{"formula": "Ba2MnSi2O7Cl", "sg": "P4bm", "experiment": "volume 14.99 Å³/atom (300 K, diffraction)", "xc": "DFT-HSE06", "volume [Å³ per atom]": 15.1}